Computed values

crystal & symmetry & case & functional & remark & result & expt. \\
\hline
Nb2CSb MAX phase & P63/mmc & - & HSE06 & - & cell volume per atom 15.7 A^3/atom & - \\
C$_3$Si$_2$V & P3m1 & - & rev-vdW-DF2+SOC & - & magnetic moment 0.09 μB per atom & - \\
F$_6$FrOs & R-3m & (10-10)-plane biaxial strain: +2% & r2SCAN & without LO-TO splitting & highest Γ-point phonon frequency 674 cm^-1 & - \\
C$_2$S$_2$Ti$_3$Zr & P3m1 & - & r2SCAN & - & 300 K lattice-scattering resistivity in the basal plane 15.51 uOhm cm; c-axis electron-phonon resistivity at 300 K 28.21 uOhm cm; e-ph coupling constant 0.112; electron mean free path λ (300 K) 18.81 nm & - \\
S$_4$SeSr$_5$ & C2/m & - & SevenNet-0 (machine-learned potential) & - & Hill shear modulus 25.85 GPa; Hill-averaged Young's modulus 65.62 GPa; Poisson's ratio ν$_H$ in the Hill approximation 0.269; speed of sound (longitudinal, polycrystalline) 4.671 km s⁻¹; isotropic aggregate V$_S$ 2.624 km s⁻¹; Θ$_D$ (elastic) 284.5 K & - \\
CaCdSe$_2$ & R-3m & using the CaMgSe$_2$ cell parameters & DD-PBE0 & - & computed direct band gap 2.874 eV & - \\
Ca$_3$S$_2$Se & P-3m1 & - & r²SCANh & - & computed direct band gap 3.976 eV & - \\
AlInN$_4$Sc$_2$ & Pm & (010)-plane biaxial strain: +0.5% & HSE06 & - & computed E$_{gap}$ 2.90 eV & - \\
As$_2$B$_5$N$_3$ & Imm2 & - & rSCAN & - & average DOS within approximately ±0.2 eV of the Fermi level 0.024 states/eV per atom & - \\
BiCa$_3$Cd$_6$Sb$_2$ & C2/m & - & PET-OMat-S (machine-learned potential) & - & E$_{form}$ -0.39 eV per atom & - \\
CsS$_2$Tb & P6$_3$/mmc & - & r2SCAN & - & largest on-site spin moment 5.944 Bohr magnetons & - \\
BaMg$_3$O$_4$ & Pm-3m & - & LC-ωPBE & - & computed E$_{gap}$ 6.87 eV & - \\
germanium-III & - & (001)-plane biaxial strain: -1.5% & PBEsol & - & energy difference ΔE with respect to the unstrained lattice 4.682 meV atom⁻¹; mean biaxial stress (tension positive) -2.502 GPa & - \\
GaInN$_6$Sc$_4$ & P3m1 & - & TASK & - & m$_e$* 0.42 mₑ & - \\
As$_2$Ba$_2$CuNi & P-6m2 & - & HSE06 & - & average DOS within approximately ±0.2 eV of the Fermi level 0.233 states/eV per atom & - \\
molybdenum & - & [001] axis strained by +3%, remaining dimensions unchanged & AM05 & - & average DOS within approximately ±0.2 eV of the Fermi level 0.638 states/eV per atom; ⟨v$_F$⟩ 7.704 10⁵ m/s; intraband plasma frequency ω$_p$ (isotropic average) 8.510 eV; free-carrier plasma energy in the ab plane 8.534 eV; unscreened plasma frequency along c 8.462 eV; ρ$_{0λ}$ averaged over transport directions 6.117 10⁻¹⁶ Ω m² & Mo (Im-3m): product of resistivity and mean free path = 7.7 10⁻¹⁶ Ω m² (film, 295 K, by Fuchs' model, Fuchs-Sondheimer fit of resistivity against thickness); unstrained Mo (Im-3m): plasma energy = 7.5 eV, plasma energy = 7.46 eV (Drude fit by eye to infrared optical constants), plasma energy = 7.46 eV (by Drude fit to optical constants) \\
FeO$_3$Rb & R-3m & - & HSE06 & - & E$_{form}$ -0.79 eV per atom & - \\
AlV$_7$ & Cmmm & - & BLYP & - & computed E$_{gap}$ 0.00 eV & - \\
GaInSb$_2$ & Cm & - & MACE-MPA-0 (machine-learned potential) & - & frequency of the lowest Γ-point optical mode (negative values denote imaginary frequencies) 39.79 cm^-1 & - \\
Cd$_2$HgMgTe$_4$ & P3m1 & - & PBEsol & without LO-TO splitting & highest Γ-point phonon frequency 254 cm^-1 & - \\
CrPt$_2$W & C2/m & - & PBEsol & - & magnetic moment 0.38 μB per atom & - \\
Al$_2$C$_2$MoTa$_3$ & P3m1 & - & PBEsol & - & average DOS within approximately ±0.2 eV of the Fermi level 0.348 states/eV per atom; Hill shear modulus 129.4 GPa; Hill-averaged Young's modulus 320.1 GPa; elastic stiffness constant C$_{11}$ 356.2 GPa; elastic stiffness constant C$_{12}$ 106.3 GPa; elastic stiffness constant C$_{13}$ 143.2 GPa & - \\
AlInSb$_2$ & P-4m2 & (001)-plane biaxial strain: -0.8% & PBEsol & - & frequency of the lowest Γ-point optical mode (negative values denote imaginary frequencies) 34.18 cm^-1 & - \\
AlCaSb & I4/mmm & using the CaMgSb cell parameters & r2SCAN & - & average DOS within approximately ±0.2 eV of the Fermi level 0.508 states/eV per atom & - \\
La2ZrNbGe2 & Immm & - & r2SCAN & - & E$_{form}$ -0.67 eV per atom & - \\
Ca$_2$NiPdZn & Imm2 & - & HSE12 & - & average DOS within approximately ±0.2 eV of the Fermi level 0.315 states/eV per atom & - \\
CsRbCdBe2O4 & Cm & - & PBEsol & - & E$_{form}$ -1.78 eV per atom & - \\
CrIr$_5$ & Cmmm & - & optB88-vdW & - & computed E$_{gap}$ 0.00 eV & - \\
BiMg$_4$N$_6$Sb & Cm & - & PET-MAD-S 1.6 (machine-learned potential) & - & E$_{form}$ -0.38 eV per atom & - \\
Au$_2$Mo & C2/c & - & AM05 & doubtful: it includes the strain energy of another functional's geometry & E$_{form}$ 0.29 eV per atom & - \\
LuS$_2$Tl & R-3m & - & PET-OMAD-S (machine-learned potential) & - & elastic stiffness constant C$_{44}$ 28.26 GPa; Poisson's ratio ν$_H$ in the Hill approximation 0.337; speed of sound (longitudinal, polycrystalline) 3.102 km s⁻¹; isotropic aggregate V$_S$ 1.538 km s⁻¹; Θ$_D$ (elastic) 178.6 K & - \\
In4NP2As & Pmm2 & - & vdW-DF2 & - & cell volume per atom 26.6 A^3/atom & - \\